DFT results

Ga2Ca4As2S3 (#164); r2SCAN; calculated band gap 0.80 eV
GaAg (#166); isotropic Eliashberg theory in PBEsol; superconducting Tc within the isotropic approximation to Eliashberg theory 2.3 K
SnKSb (#156); r2SCAN+rVV10; density ρ 4.30 g/cc; signed distance to the hull of all other phases (positive above) 13 meV/atom; cohesive energy per atom 2.81 eV atom⁻¹
thorium diantimonide (ThSb2) (#129); r2SCAN; volume per atom 29.9 Å^3/atom; vs lab value: volume = 28.97 Å³/atom (diffraction)
RuLi2Si (#131); r2SCAN; density ρ 4.90 g/cc; cohesive energy per atom 3.87 eV atom⁻¹; DOS at the Fermi level 0.344 per eV per atom
GaTl2NaSb2 (#72); r2SCAN+rVV10, for the best-conducting or the mean polarisation (remark: above a zero of ε1 at 0.53 eV that is too damped to count); lowest plasmon energy (best-conducting or mean polarization) 12.01 eV
CsCl-type CdY; r2SCAN; magnetic moment 0.00 Bohr magnetons per atom
HgLi2Na6 (#99); r2SCAN; magnetic moment 0.00 Bohr magnetons per atom
magnesium thiocyanate (Mg(SCN)2) (#12); r2SCAN, of the electrons alone; optical birefringence 0.424; optical index n 1.785
zirconium tetrafluoride (ZrF4) (#14); HSE06; calculated band gap 7.85 eV
Cs2Pd2WS4 (C222); r2SCAN+rVV10; volume per atom 25.1 Å^3/atom
V3Te4 (#12); PBEsol; volume per atom 21.0 Å^3/atom; vs lab value: volume = 22.29 Å³/atom (diffraction)
jeppeite (K2Ti6O13) (C2/m); r2SCAN+rVV10; volume per atom 12.6 Å^3/atom; vs lab value: volume = 12.73 Å³/atom (diffraction)
rhombohedral rubidium germanium iodide (#160); r2SCAN+rVV10 with independent particles and r2SCAN+rVV10's gap; independent-particle electronic dielectric constant 7.61; difference in optical absorption threshold between polarizations 0.25 eV
BaSrNi2O6 (P-6m2); r2SCAN+U+rVV10; volume per atom 12.4 Å^3/atom
PaIn3 (Pm-3m); r2SCAN; magnetic moment 0.00 Bohr magnetons per atom
Cu3Rb3Sb2 (#166); HSE06; magnetic moment 0.00 Bohr magnetons per atom
MgNa2SiO4 (#7); r2SCAN; electronic contribution to the dielectric constant from r2SCAN 2.41
TlK2SbO3 (#146); r2SCAN+rVV10; magnetic moment 0.00 Bohr magnetons per atom
Cd4Au4Cs (#123); r2SCAN+rVV10; formation energy per atom -0.16 eV atom⁻¹
Ga2Nb3 (#127); r2SCAN+rVV10; density ρ 8.36 g/cc; signed distance to the hull of all other phases (positive above) -35 meV/atom; cohesive energy per atom 5.74 eV atom⁻¹; DOS at the Fermi level 0.36 per eV per atom
GaH6P3O6 (#148); r2SCAN; volume per atom 10.8 Å^3/atom
AuHgGaP2 (I212121); r2SCAN; density ρ 8.80 g/cc; cohesive energy per atom 2.74 eV atom⁻¹; DOS at the Fermi level 0.083 per eV per atom
magnesium indium telluride (MgIn2Te4) (#82); rev-vdW-DF2; calculated band gap 1.03 eV
NbKN2 (#61); HSE06; magnetic moment 0.00 Bohr magnetons per atom
CaPbF6 (R-3); r2SCAN; magnetic moment 0.00 Bohr magnetons per atom
Sn3S2Br2 (C2/m); a fit to the RPA's screening (on r2SCAN's bands); range-separation parameter 1.17 Å⁻¹
Ni2HoBaO6 (#146); PBEsol, harmonic; lowest Γ-point optical phonon frequency (PBEsol, negative if imaginary) 134 1/cm; highest Γ-point phonon frequency without LO-TO splitting (PBEsol) 570 1/cm; lowest phonon frequency at cell-doubling q-points (PBEsol, negative if imaginary) 39 1/cm; most negative imaginary-mode wavenumber calculated with the PBEsol functional (0 if none) 0 1/cm; ω_max (PBEsol phonons) 570 1/cm; mean vibrational frequency calculated with the PBEsol functional 294 1/cm
Lu2Ca3Ge3O12 (#230); r2SCAN; calculated band gap 3.78 eV
zincblende magnesium selenide; r2SCAN+rVV10; calculated band gap 3.31 eV; vs lab value: band gap = 4.05 eV (zinc blende, 300 K)
Li2PbMgS4 (Pmn21); r2SCAN; volume per atom 22.9 Å^3/atom
SnPd6Te2 (#107); r2SCAN; spectral width of the hyperbolic region 0.00 eV; chroma √(a*² + b*²) 4; CIE 1976 lightness (L*) 83; CIELAB a* 0.00; CIELAB b* 4; minimum plasma energy over polarizations 1.82 eV